Within r2SCAN+D3(BJ)-ATM, ordered AuIn0.5Ga0.5O2 in Pmma is found to have a cell volume per atom of 13.3 A^3/atom.

Measurements on unstrained TaS2 (2H, P63/mmc) find a highest zone-centre phonon of 400 cm⁻¹ (Raman spectroscopy). Within HSE06+D3(BJ), 3R-TaS2 in R3m (-3% uniaxial strain along [0001], other dimensions held) (remark: without LO-TO splitting) is found to have a highest phonon wavenumber at q = 0 (without LO–TO splitting) of 430 cm⁻¹.

PtGe in Imm2 (on the lattice of SnGe) was studied in rev-vdW-DF2, where its average DOS within approximately ±0.4 eV of the Fermi level equals 0.533 states/eV per atom.

Cu1 In3 Pd4 in P4/mmm (at the lattice parameters of Pd4CuAl3) was studied in WC, where its average DOS within approximately ±0.2 eV of the Fermi level equals 0.307 states/eV per atom.

Au1 Nb6 Ta1 in Pm-3 was studied in DFT (PBEsol) (remark: doubtful), where its EPC constant λ equals 1.456 and its average distance an electron travels between collisions at 300 K equals 1.082 nm.

Within DFT (PBEsol), Mo5 Nb1 in Cmmm is found to have a θ_D from elastic constants of 454.4 K.

ordered ScZrSi0.5Ge1.5As2 in Fmm2 was studied in DFT (r2SCAN), where its density equals 5.996 g/cm3, its average nearest-neighbour interatomic distance equals 2.693 Å, its lattice parameter a equals 7.345 Å, its cell parameter along the b axis equals 7.355 Å, its cell length c equals 16.77 Å and its average nearest-neighbor distance around Ge (CN = 8) equals 2.771 Å.

Mg4SSeTe2 in Cm was studied in HSEsol, where its wavenumber of the lowest-lying optical phonon at the Brillouin zone centre (negative if imaginary) equals 48.34 cm⁻¹.

Experiment gives unstrained HfSiO4 (amorphous) a band gap of 6.0 eV. Within r2SCAN0, hafnon (hafnium silicate) (-1% isotropic strain within the (110) plane) is found to have a calculated band gap of 8.52 eV.

Au2 Ge1 Se2 Te1 in Imm2 was studied in optB88-vdW (remark: doubtful: it includes the strain energy of another functional's geometry), where its E_form equals 0.04 eV per atom.

Experiment gives unstrained Fe (phase not stated) a band gap of 0 eV (a metal, no gap). hcp iron in P63/mmc (+1.5% shear deformation between [0001] and [1-100]) was studied in hybrid DFT (HSE06), where its calculated band gap equals 0.00 eV.

Within SOGGA, Hf2 S6 Zr1 in Cm (-1% [100] uniaxial strain) is found to have a cell volume per atom of 21.4 A^3/atom.